First-principles data

Cs2S5 in C2/m | DFT (LDA) | volume 27.1 Å³ per atom [experiment: Cs2S5 (P212121): volume = 31.99 Å³/atom (diffraction)]
double perovskite LiLa2RuO6, -2% uniaxial strain along [100] | DFT-r2SCAN | total magnetic moment per atom 0.30 μB per atom
B6 Sr1 in Pm-3m, no. 221 | DFT-HSE06 | computed direct band gap 0.434 eV | G_Hill 118.3 GPa | Young's modulus (Voigt–Reuss–Hill average) 282.6 GPa | C11 439.2 GPa | C12 11.33 GPa | C44 77.84 GPa [experiment: band gap = 1.15 eV (cubic hexaboride, single crystal, ARPES)]
C6H8Cl2N2Pd in P2/c, no. 13, +1% biaxial strain in the (010) plane | optB88-vdW | computed direct band gap 1.364 eV
Ca1 Mo1 O4 in P4/nbm, no. 125 | DFT-PBEsol | formation energy -2.59 eV atom⁻¹ [experiment: Ca1 Mo1 O4 (tetragonal, I41/a): formation enthalpy = -1546 kJ/mol (298 K)]
Ba1 In2 Ir1 in Cmcm, no. 63 | DFT (LDA) | density of states within about 0.2 eV of the Fermi energy 0.530 states/eV per atom
O6 Sn1 Ta2 in C2/c, no. 15, -3% biaxial strain in the (010) plane | DFT-r2SCAN (remark: doubtful) | CBM effective mass 1.59 m_e
Cr1 Rh6 Ru2 in C2/m, no. 12, +2.4% biaxial strain in the (001) plane, other dimensions held | r2SCAN+rVV10 | computed energy band gap 0.00 eV
Cu1 Fe1 Ni1 Pt1 in I-4m2, no. 119 | vdW-DF2 | total magnetic moment per atom 0.97 μB per atom
Cs1 H1 in Pm-3m, no. 221, +3% biaxial strain in the (111) plane, other dimensions held | WC (remark: doubtful) | CBM effective mass 0.37 m_e
La2 Mg1 O6 Si1 in R-3, no. 148 | DFT-HSE06 | computed direct band gap 5.784 eV | directionally averaged hole effective mass (harmonic mean) 1.720 m_e
Al2 Bi2 Ca1 in R-3m, no. 166 | DFT-r2SCAN | volume 30.4 Å³ per atom
Fe7 Ni1 in Pmmm, no. 47 | DFT-r2SCAN | volume 11.6 Å³ per atom
Mn1 Se3 Ta1 in P21/m, no. 11 | rVV10 | density of states within about 0.2 eV of the Fermi energy 0.552 states/eV per atom | largest single-site spin moment (m_max) 3.205 μB
Pb5 Se6 Sn1 in P-3m1, no. 164, +1% biaxial strain in the (11-20) plane | GFN1-xTB (tight binding) | strain energy 2.730 meV/atom | mean in-plane stress σ_∥ (positive = tensile) 1.695 GPa
Si7 Sn9 in P3m1, no. 156, +1.5% biaxial strain in the (0001) plane, other dimensions held | DFT-PBEsol | density of states within about 0.4 eV of the Fermi energy 0.176 states/eV per atom | strain energy 4.835 meV/atom | mean in-plane stress σ_∥ (positive = tensile) 1.749 GPa